## triclinic B1 Cr1 F6 (P-1)
r²SCAN+U results
volume: 12 Å³ per atom

## TlAuSe2 (P4/mbm)
optB86b-vdW results
volume: 27 Å³ per atom

## Ta5Ni6Sn6 (Cm), (110) surface, no spin
r2SCAN results
surface energy: 1.9 J/m²

## tetragonal Cr1 Mo1 Ni6 (P4/mmm)
r2SCAN results
bulk modulus: 219 GPa

## triclinic Ag1 Ta2 Te6 Y1 (P-1)
r²SCAN+rVV10 results
volume: 28 Å³ per atom

## monoclinic S4 Sn1 Zr1 (P21/m)
r²SCAN+rVV10 results
volume: 25 Å³ per atom

## monoclinic Fe1 In1 O5 Pt1 (Cc)
r²SCAN+U results
magnetic moment: 0.0 μB per atom

## tetragonal Mg1 O6 Os2 (P42/mnm), (100) surface plane
r2SCAN results
surface energy: 1.5 J/m²

## orthorhombic In1 N4 Sc3 (Cmmm)
r2SCAN results
formation energy: -1.6 eV per atom

## rhombohedral As2 Se3 (R-3m)
r²SCAN+rVV10 results
volume: 23 Å³ per atom
experiment: As2 Se3 (P21/c): volume 25.93 Å³/atom (diffraction)

## hexagonal Fe2 Ge1 Sc1 (P63/mmc)
PBEsol results
volume: 15 Å³ per atom

## tetragonal Cu3 O3 Sr1 (I-4m2)
r2SCAN results
magnetic moment: 0.0 μB per atom

## Zr2Te5 (C2/m)
r²SCAN+rVV10 results
volume: 32 Å³ per atom

## double perovskite NaNdMnWO6
r2SCAN results
remark: 4f moments left out
largest atomic moment: 4.06 μB
magnetisation: 0.00 T
lead of parallel spins over the best other order: -14 meV per magnetic atom

## CsCl-type TiCo, (211) surface plane
r2SCAN results
work function: 3.7 eV

## orthorhombic Nb3 Ni1 Si2 (Pmc21)
r2SCAN results
density: 7.28 g/cm³
energy above competing phases: 34 meV/atom
cohesive energy: 6.23 eV/atom
states at Fermi level: 0.53 per eV per atom

## Cu4WO5 (Cm)
r2SCAN results
formation energy: -1.2 eV per atom

## NiFe4W3O16 (C2)
r²SCAN+U results
remark: the magnetic order is undecided
magnetic moment: 0.3 μB per atom

## SnWO3 (P1)
r²SCAN+rVV10 results
magnetic moment: 0.0 μB per atom

## monoclinic Co1 Pd5 Te4 (C2)
r2SCAN results
volume: 21 Å³ per atom

## monoclinic La1 Mo3 N5 (Pm)
r2SCAN results
magnetic moment: 0.0 μB per atom

## alpha-BiB3O6 (C2)
r2SCAN results
density: 4.93 g/cm³
energy above competing phases: 12 meV/atom
cohesive energy: 6.09 eV/atom
experiment: density 4.896 g/cm³

## PtCu2P2 (I4/mcm)
r²SCAN+rVV10 results
volume: 15 Å³ per atom

## Mn5Fe3C4 (Amm2)
r2SCAN results
volume: 10 Å³ per atom